Simulation summary

According to PBEsol, Sc2O3 (R-3c, #167) has a lowest optical-branch frequency at the BZ center (negative for an imaginary mode) of 205.5 cm-1, an average electronic part of the relative permittivity of 4.827, a mean long-wavelength refractive index of 2.197 and a birefringence (ne − no) of -0.083. As measured, Sc2O3 (Ia-3) has an electronic permittivity of 3.96 (square of refractive index) and a refractive index of 1.9943 (single crystal, at 589.3 nm, small-prism refractometry). At the optB86b-vdW level, C9H5F3MoO3 (P1, #1) (pressure: 4 GPa) (remark: doubtful) shows an electron band mass of 7.49 m_0. At the r²SCAN level, HfBa2STe2Se (Immm, #71) (ε_biax = +0.8% in the (010) plane) shows an energy relative to the unstrained structure of 1.179 meV/atom and a mean in-plane normal stress in the tension-positive convention of 0.778 GPa. According to CHGNet 0.3.0 (machine-learned potential), WLaSr2O6 (C2/m, #12) (ε_biax = +1% in the (001) plane) has a cell volume per atom of 15.6 Å³ per atom. According to HSE06, Cu6TaVTe8 (P-4m2) (+2% biaxial strain in the (110) plane) has a calculated bandgap energy of 1.46 eV. At the HSE06+D3 level, In4Ga2Se5S (P3m1) (at 4 GPa) shows an a-axis length of 3.814 Å, a length of lattice vector c of 23.52 Å, a ρ of 5.750 g/cm3, a mean nearest-neighbour distance of 2.524 Å, a shortest bond length from In to its first coordination sphere of 2.486 Å and a maximum first-shell In–neighbour separation r_max of 2.727 Å. According to r²SCAN, Pt6MnFe5 (Immm, #71) (remark: not the ground state) has a total magnetic moment per atom of 1.88 Bohr magnetons per atom. At the PBEsol+U+SOC level, PbLa3B (Pm-3m, #221) (using the Tm3PbB cell parameters) shows an electronic density of states near the Fermi level (within about 0.2 eV) of 0.441 states/eV per atom.